First-principles data

Q: What does r2SCAN meta-GGA give for lutetium oxyfluoride [R-3m]?
A: The computed band gap is 5.68 eV.

Task: estimate the DD-r2SCANH with spin-orbit coupling result for CaN2Sn [R-3m].
Answer: computed band gap 3.22 eV
When CaN2Sn (R-3m) is measured, the band gap is 2.3 eV (UV-vis diffuse reflectance).

Task: estimate the HSE06 hybrid DFT result for AsO4P [P1].
Answer: computed band gap 5.79 eV

Task: estimate the HSE06 hybrid DFT result for Br4ClCs [Pnma].
Answer: computed band gap 3.16 eV

Q: What does DD-r2SCANH with spin-orbit coupling give for K3NbO7W [Cmc2_1]?
A: The computed band gap is 4.14 eV.

Task: estimate the HSE06 hybrid DFT result for FHKNa [R3m].
Answer: computed band gap 4.68 eV

Q: What does r2SCAN meta-GGA give for CuLuPbS3 [Cmcm]?
A: The computed band gap is 1.69 eV.

Q: What does r2SCAN meta-GGA give for PbIn2S4 [Pnma]?
A: The computed band gap is 1.73 eV.

Q: What does DD-r2SCANH with spin-orbit coupling give for stolzite (lead tungstate)?
A: The computed band gap is 4.92 eV.
Measurements on it find an optical gap of 4.3 eV (exciton peak from polarized reflectivity).

Q: What does HSE06 hybrid DFT give for alpha-germanium telluride [R3m]?
A: The computed band gap is 0.75 eV.
In the lab, it shows an optical gap of 0.5 eV.

Q: What does HSE06 hybrid DFT give for CuAlSn2As4 [I-4]?
A: The computed band gap is 0.63 eV.

Task: estimate the G0W0 with spin-orbit coupling result for CaH6IrK [F-43m].
Answer: computed band gap 5.08 eV

Task: estimate the HSE06 hybrid DFT result for CuScSeS [C2/m].
Answer: computed band gap 1.68 eV

Q: What does HSE06 hybrid DFT give for strontium thiogallate [Cccm]?
A: The computed band gap is 3.86 eV.
Measurements on SrGa2S4 (orthorhombic, Fddd) find a band gap of 4.4 eV.

Task: estimate the HSE06 hybrid DFT result for CsPd2Se3 [R-3m].
Answer: computed band gap 1.32 eV

Task: estimate the HSE06 hybrid DFT result for CuInP4Si2 [I-4].
Answer: computed band gap 1.67 eV